Calculated properties

HISS+SOC predicts that HfCuGe2(100) surface (P4/nmm) (7.5 Å thick) has a theoretical energy band gap of 0.0 eV. Experiment gives bulk HfCuGe2 (P4/nmm) a band gap of 0 eV (a metal, no gap). DFT-PBEsol gives AuSn2Sb (R-3m) a theoretical energy band gap of 0.0 eV. DFT-r2SCAN predicts that Pb6SeS3Te2 (C2) has a theoretical energy band gap of 0.6 eV. HISS predicts that the (100) surface of Fe5Ir (Cmmm) (6.1 Å film) has a theoretical energy band gap of 0.0 eV. HISS gives a slab cut parallel to the (110) plane of PtCuAl (approx. thickness 8 Å, Co instead of the outermost Cu) a theoretical energy band gap of 0.0 eV. DFT-HSE06 gives Fe5Si(101) surface (P4/mmm) (10.6 Å thick) a theoretical energy band gap of 0.0 eV. DFT-r2SCAN predicts that Ta2NbWC2 (P3m1) has a theoretical energy band gap of 0.0 eV. HISS gives Au3AgSn3(10-11) surface (R-3) (12.9 Å thick) a theoretical energy band gap of 0.0 eV. TM gives VCr2Mn3 (P4/mmm) a theoretical energy band gap of 0.0 eV. DFT-r2SCAN predicts that the (110) surface of Ir4Co (I4/m) (4.2 Å film) has a theoretical energy band gap of 0.0 eV. HSE03 gives TaMnPt2 (I4/mmm) a theoretical energy band gap of 0.0 eV. r2SCAN+D3(BJ) predicts that SiSSe (P21/c) has a theoretical energy band gap of 3.1 eV. optB86b-vdW gives PtTe5 (Cmmm) a theoretical energy band gap of 0.0 eV. DFT-HSE06 gives the (110) surface of Ta3Au (P4/mmm) (7.1 Å film) a theoretical energy band gap of 0.0 eV. In the lab, bulk Ta3Au (A15, Pm-3n) shows a band gap of 0 eV (a metal, no gap). HSE12 gives Ru2NiAl2(110) surface (I4mm) (4.2 Å thick) a theoretical energy band gap of 0.0 eV. DFT-HSE06 gives a slab cut parallel to the (11-20) plane of HgGeS (approx. thickness 9 Å, Pb instead of the outermost Ge) a theoretical energy band gap of 0.9 eV. DFT (LDA) predicts that BaRhGe3(100) surface (I4mm) (11.3 Å thick) has a theoretical energy band gap of 0.0 eV. mTASK gives a two-dimensional crystal of Hf3ZrS2Se6 (Pm) (layer count 1) a theoretical energy band gap of 1.6 eV. PBEsol+DMFT gives Fe4Pt3CuNi (Cm) a theoretical energy band gap of 0.0 eV. DFT-HSE06 gives a (101) film of Hf2Ni2Ga (about 12 Å thick (on the ordered crystal's own axes), with Pt for the outermost Ni) a theoretical energy band gap of 0.0 eV. DFT-r2SCAN gives Fe2Al3 (I4/mmm) a theoretical energy band gap of 0.0 eV. DFT-HSE06 predicts that FeCoNi3(110) surface (I4mm) (6.9 Å thick) has a theoretical energy band gap of 0.0 eV. DFT-r2SCAN gives MnRhNiGa (F-43m) a theoretical energy band gap of 0.0 eV. DFT-HSE06 predicts that Hf3Rh2NiGa3 (P-62m) has a theoretical energy band gap of 0.0 eV. DFT-HSE06 gives RbZnP (P-6m2) a theoretical energy band gap of 1.4 eV. DFT-r2SCAN gives TaTiMn4Al2 (P4/mmm) (remark: doubtful) a theoretical energy band gap of 0.0 eV. HISS+SOC gives a slab cut parallel to the (101) plane of Ca5Ag4Zn (around 7 Å thick, {510} surface in the parent cubic setting, substitutional Au on the outermost Ag sites) a theoretical energy band gap of 0.0 eV. HSE12 predicts that rhodium(III) oxide(II) has a theoretical energy band gap of 3.2 eV. Experiment gives Rh2O3 (corundum, R-3c) an optical gap of 1.22 eV (298 K, indirect, reflectance). HISS gives SrCuSF (P4/nmm) a theoretical energy band gap of 3.4 eV. Measurements on it find a band gap of 3.1 eV. r2SCAN+D3(BJ)-ATM+SOC gives ZnCdHgS3 (Cc) a theoretical energy band gap of 1.3 eV. DFT-HSE06 gives Ba3Al2Sn2(100) surface (Immm) (11.4 Å thick) a theoretical energy band gap of 0.0 eV. HISS predicts that AgCd2AlSe4(100) surface (I-42m) (9.0 Å thick) has a theoretical energy band gap of 2.3 eV.